Simulation summary

Q: What does TM give for Ge2 Mo3 V3 (space group R32, #155)?
A: The V/N is 14 Å^3/atom.

Q: What does vdW-DF2 give for Cu2SnBr6 (space group R-3)?
A: The V/N is 31 Å^3/atom.

Q: What does MACE-MPA-0+D3(BJ) (machine-learned potential) give for ordered Cd₀.₈Zn₀.₂Te (space group R3m, #160)?
A: The V/N is 34 Å^3/atom.

Q: What does PET-OMAD-S (machine-learned potential) give for hexagonal Laves phase Be₂W?
A: The V/N is 10 Å^3/atom.

Q: What does PBEsol give for B1 Li1 Pt2 (space group P3̄m1, #164)?
A: The V/N is 13 Å^3/atom.

Q: What does MACE-MPA-0 (machine-learned potential) give for O2 Sr1 Zn1 (space group P3₁21, #152)?
A: The V/N is 16 Å^3/atom.
In experiments on O2 Sr1 Zn1 (Pnma), the volume is 13.90 Å³/atom (diffraction).

Q: What does PBEsol give for Sb1 Y2 Zn1 (space group Amm2, #38)?
A: The V/N is 24 Å^3/atom.

Task: estimate the PBEsol result for Se1 Zn1 (space group Cmc2₁, #36).
Answer: V/N 22 Å^3/atom
Measurements on Se1 Zn1 (F-43m) find a volume of 22.55 Å³/atom (diffraction).

Task: estimate the MS-B86bl result for Ni2CuAl (space group I4/mmm).
Answer: V/N 11 Å^3/atom

Task: estimate the HSE06 result for Al1 Nb2 W3 (space group P4/mmm, #123).
Answer: V/N 16 Å^3/atom

Q: What does SevenNet-l3i5 (machine-learned potential) give for Ba2 Mn1 Se6 Ti1 (space group P3̄m1, #164) (+2.25% biaxial strain parallel to (0001)) (remark: not the ground state)?
A: The V/N is 27 Å^3/atom.

Task: estimate the r2SCAN result for Na2Li2CaP2 (space group R-3m).
Answer: V/N 19 Å^3/atom

Task: estimate the HSE06 result for K2 Li2 O4 Pt1 (space group C2/m, #12).
Answer: V/N 12 Å^3/atom

Task: estimate the HSE06 result for Ba1 Pb4 Sr1 Te6 (space group C2/m, #12).
Answer: V/N 37 Å^3/atom

Task: estimate the PET-MAD-S 1.6 (machine-learned potential) result for Cd2Hg3Zn3Te8 (space group P3m1).
Answer: V/N 33 Å^3/atom

Task: estimate the r2SCAN result for Au1 C2 Cs1 (space group P4₂/mmc, #131).
Answer: V/N 30 Å^3/atom

Task: estimate the r2SCAN result for As1 In4 P1 Sb2 (space group I4̄, #82).
Answer: V/N 31 Å^3/atom

Q: What does PET-OMAD-S (machine-learned potential) give for In4 Rh3 (space group Cmmm, #65)?
A: The V/N is 18 Å^3/atom.

Task: estimate the r2SCAN result for Au1 C2 Ca1 (space group Amm2, #38).
Answer: V/N 15 Å^3/atom

Q: What does PBEsol give for Rb2I2BrCl (space group Cm) (1 + 1 superlattice)?
A: The V/N is 42 Å^3/atom.

Q: What does HSE12s give for Al1 Cu2 Sr2 (space group Immm, #71)?
A: The V/N is 26 Å^3/atom.

Task: estimate the r²SCAN+D3(BJ) result for Ga1 In1 S1 Se1 (space group P3m1, #156) (-0.75% biaxial strain parallel to (0001)).
Answer: V/N 25 Å^3/atom

Q: What does AM05 give for Cs2 Na1 Nb1 Se4 (space group I4̄2m, #121)?
A: The V/N is 36 Å^3/atom.

Q: What does r2SCAN give for rhombohedral Ni₃S₂?
A: The V/N is 13 Å^3/atom.
Experimentally, it has a volume of 13.50 Å³/atom (diffraction).

Task: estimate the HISS result for tetragonal TaNi₃ (-3.6% biaxial strain parallel to (001)).
Answer: V/N 11 Å^3/atom
In experiments on unstrained TaNi3 (I4/mmm), the volume is 12.26 Å³/atom (diffraction).

Task: estimate the vdW-DF2 result for As2 Hg3 I2 (space group C2/m, #12) (under 3 GPa).
Answer: V/N 33 Å^3/atom

Task: estimate the vdW-DF3-opt1 result for B1 C1 K1 (space group P6₃/mmc, #194).
Answer: V/N 11 Å^3/atom

Q: What does LDA give for Cu1 Pt2 Zn1 (space group P4/mmm, #123)?
A: The V/N is 13 Å^3/atom.

Q: What does r2SCAN give for zinc-blende HgSe (space group F-43m) (+2% biaxial strain in the (110) plane)?
A: The V/N is 30 Å^3/atom.
As measured, unstrained HgSe (F-43m) has a volume of 28.15 Å³/atom (diffraction).

Q: What does PBEsol give for As3 Ga2 In2 P1 (space group R3m, #160)?
A: The V/N is 25 Å^3/atom.

Q: What does r2SCAN give for Al1 B4 N5 (space group I4̄m2, #119) (under 10 GPa)?
A: The V/N is 7 Å^3/atom.

Task: estimate the SCAN+rVV10 result for Pb1 Si5 (space group Imm2, #44).
Answer: V/N 22 Å^3/atom